Formula, Space group, Case, Theory, Remark, Result, measured
rhombohedral RbO3I, "R3m, #160", -, r²SCAN, -, computed largest energy gap near the Fermi level 3.176 eV; computed energy of the lowest unoccupied state relative to the highest occupied state 3.176 eV, optical gap 4.0 eV (at an unstated temperature)
Hf7C3, R-3m, "Ta substituting for Hf (site 4 of 4), 1 in 28", PET-OMat-S (machine-learned potential), -, substitutional energy 0.24 eV, -
orthorhombic NbPtGe, "Pnma, #62", "(010) facet, 7.9 Å film", GGA-PBEsol, -, WF 4.67 eV, -
Cu5Sb, C2/m, "Pb substituting for Sb, 1 in 6", HSE, -, density of states within about 0.4 eV of the Fermi energy 0.198 states/eV per atom, -
tetragonal Mg3Au2In, "P4/mmm, #123", "(110) facet, 9.4 Å film", HSE, -, WF 4.09 eV, -
tetragonal PbSe2 (lead diselenide), "I4/mcm, #140", "point defect Bi(Se), 1 in 16", r²SCAN, -, cell parameter a 6.490 Å; c-axis length 7.925 Å; mean shortest interatomic distance from the doping site 2.684 Å; relative change in volume per atom 1.954 %, -
rhombohedral NaBS2 (sodium metathioborate), "R-3c, #167", "point defect Sb(S) (2-fold site), 1 in 24", HISS, -, computed largest energy gap near the Fermi level 1.827 eV; computed energy of the lowest unoccupied state relative to the highest occupied state 1.749 eV; total spin moment m_s of the cell 1 Bohr magnetons; maximum local spin moment 0.196 Bohr magnetons, -
orthorhombic Mg4SnSe5, "Imm2, #44", -, HSE, -, volume 28.3 A^3/atom, -
tetragonal Al2CS, "I-42d, #122", "(110) facet, 10.6 Å film", WC, -, ionization energy 5.22 eV, -
tetragonal SrY3In4, "P4/mmm, #123", "neutral point defect Sr(Y) (site 3 of 3), 32-atom cell, from the pure elements", HSE, doubtful: it includes the strain energy of another functional's geometry, formation enthalpy 0.62 eV, -
triclinic Hg13Bi2Se9Te6, "P1, #1", far pair, r²SCAN, doubtful, defect pairing energy (negative when pairing is favourable) 0.144 eV, -
YSc2Cu, -, "(110) thin film, about 8 Å thick (on the ordered crystal's own axes)", MS0, -, density of states within about 0.2 eV of the Fermi energy 1.230 states/eV per atom, -
tetragonal YNi4Sb2, "P4_2/mnm, #136", "(100) facet, 11.1 Å film", r²SCAN, "doubtful: the cells may differ in a second way, such as a distortion that only some of them made, so their differences needn't come from the stated change", WF 4.06 eV, -
triclinic Pt5Se8Te2, "P-1, #2", "point defect Cl(Se) (site 1 of 4), 1 in 16", r2SCAN+D3(BJ), -, density of states within about 0.4 eV of the Fermi energy 0.294 states/eV per atom, -
cubic HfTiZn2, "Fm-3m, #225", "neutral point defect V(Zn), 32-atom cell", r²SCAN, -, density of states within about 0.4 eV of the Fermi energy 0.682 states/eV per atom, -
Sc6IrSb2, P31m, "neutral Sb vacancy, 27-atom cell, from the pure elements", rMS-RPBEl, doubtful: it includes the strain energy of another functional's geometry, formation enthalpy 3.51 eV, -